Simulation summary

When Ca2NiCu (R3m) is calculated with DFT-PBEsol, the cell volume per atom is 25.0 Å³/atom.
When a neutral V_{Ti} center (site 4 of 5) in Ti12AgZn3 (P4/mmm) (pure-element reservoirs, 32-atom supercell) is calculated with PET-OMat-S (machine-learned potential), the ΔEf is 1.83 eV.
We ran r2SCAN+SOC on a neutral Zn_{Ge} center in Ag2ZnGeTe4 (I-42m) (pure-element reservoirs, 32-atom supercell) (remark: doubtful: it includes the strain energy of another functional's geometry) and found that its ΔEf is -0.55 eV.
When BaTeO4 (P21/c) is measured, a = 5.908, b = 5.019 Å (single crystal, 295 K, single-crystal X-ray diffraction, on the paper's own axes). We ran hybrid DFT (HSE06) on BaTeO4 (P21/c) and found that its unit-cell parameter a is 5.965 Å, its lattice parameter b is 5.058 Å and its c-axis lattice parameter is 14.72 Å.
When PtAu5Cu6 (Immm) is calculated with DFT (r2SCAN), the unit-cell parameter a is 3.984 Å, the lattice parameter b is 7.258 Å and the c-axis lattice parameter is 11.88 Å.
When an atomically thin sheet of MnAsS4 (C2/m) (layer number N = 1) is calculated with DFT (r2SCAN) (remark: doubtful: it includes the strain energy of another functional's geometry), the formation energy is -0.41 eV atom⁻¹.
We ran DFT (r2SCAN) on a neutral H interstitial in NbPt (P4/mmm) (32-atom cell) and found that its electronic DOS in a window of about ±0.4 eV centered on the Fermi energy is 0.553 states/eV per atom.
When Cu4GaGe (Imma) is calculated with PET-MAD-S 1.6 (machine-learned potential), the bulk modulus B0 is 118 GPa.
When a Ti_{Zr} center in ZrPdSi (Pnma) (1 out of 8) is calculated with r2SCAN-L, the calculated gap between the highest occupied and lowest unoccupied levels is 0.000 eV.
We ran PET-MAD-S 1.6 (machine-learned potential) on ScRuIn (P-62m) and found that its Hill shear modulus is 20.55 GPa, its isotropic Young's modulus in the Voigt–Reuss–Hill (VRH) scheme is 58.20 GPa, its stiffness matrix element C11 is 146.6 GPa, its stiffness matrix element C12 is 132.5 GPa, its stiffness matrix element C13 is 88.82 GPa and its stiffness matrix element C33 is 137.9 GPa.
When a Se_{P} center (site 1 of 2) in ordered AlP0.5As0.25Sb0.25 (I-4) (1 out of 8) is calculated with DFT (LDA) (remark: doubtful), the total magnetic moment per cell is 0.001 Bohr magnetons and the maximum atom-resolved spin moment is 0.000 Bohr magnetons.
When ZrRuAl (P-62m) is calculated with DFT-PBEsol, the bulk modulus B0 is 164 GPa.
We ran HSE03 on TiRhCu (110) (I4mm) (11.1 Å thick film) and found that its calculated energy gap is 0.00 eV.
When Rb2OsO4 (I-42m) is calculated with MACE-MPA-0 (machine-learned potential) (remark: doubtful: it relaxed to a cell whose proportions differ from the given one's by over 8%), the cell volume per atom is 26.1 Å³/atom.
We ran hybrid DFT (HSE06) on Ni6Cu4Sn3Bi (Cm) and found that its electronic DOS in a window of about ±0.4 eV centered on the Fermi energy is 0.325 states/eV per atom.
When Ba3Ti2PbO9 (P-3m1) is calculated with hybrid DFT (HSE06), the calculated width of the largest electronic gap close to EF is 3.492 eV and the calculated gap between the highest occupied and lowest unoccupied levels is 3.492 eV.
When a neutral V_{Mg} center (next to 1 Al, 10 Mg and 1 Sn) in Mg14AlSn (P312) (pure-element reservoirs, 48-atom supercell) is calculated with hybrid DFT (HSE06) (remark: doubtful: it includes the strain energy of another functional's geometry), the ΔEf is 0.63 eV.
We ran DFT-PBEsol on a neutral Mg-on-Ga antisite in MgGaAlO4 (Cm) (28-atom cell) and found that its calculated width of the largest electronic gap close to EF is 3.736 eV and its calculated gap between the highest occupied and lowest unoccupied levels is 0.000 eV.
When a Se_{O} center in BaLaO (P4/nmm) (1 out of 8) is calculated with DFT-PBEsol (remark: doubtful: a reported test of magnetic order or of stability may not show what is said of it), the electronic DOS in a window of about ±0.4 eV centered on the Fermi energy is 1.119 states/eV per atom.
When RuNi2Ga3 (101) (P4/mmm) (8.4 Å thick film) is calculated with BEEF-vdW, the calculated energy gap is 0.00 eV.
When ordered K2PdTe0.5Se1.5 (Cm) is calculated with MACE-MPA-0 (machine-learned potential), the highest zone-center phonon frequency of the computed cell is 210.7 cm-1 and the energy relative to the composition-weighted average of K2PdSe2 and K2PdTe2 in their Cmc21 forms is 10.58 meV atom⁻¹.
When Er substituting for V in scheelite-type LuVO4 (I41/a) (1 in 8) is calculated with hybrid DFT (HSE06), the calculated gap between the highest occupied and lowest unoccupied levels is 0.627 eV, the total magnetic moment per cell is 5 Bohr magnetons and the maximum atom-resolved spin moment is 3.151 Bohr magnetons.
When YSi3 (I4/mmm) is calculated with DFT (LDA), the electronic DOS in a window of about ±0.4 eV centered on the Fermi energy is 0.373 states/eV per atom.
When Te2PtS6 (C2/m) is calculated with PET-MAD-S 1.6+D3(BJ) (machine-learned potential), the cell volume per atom is 23.2 Å³/atom.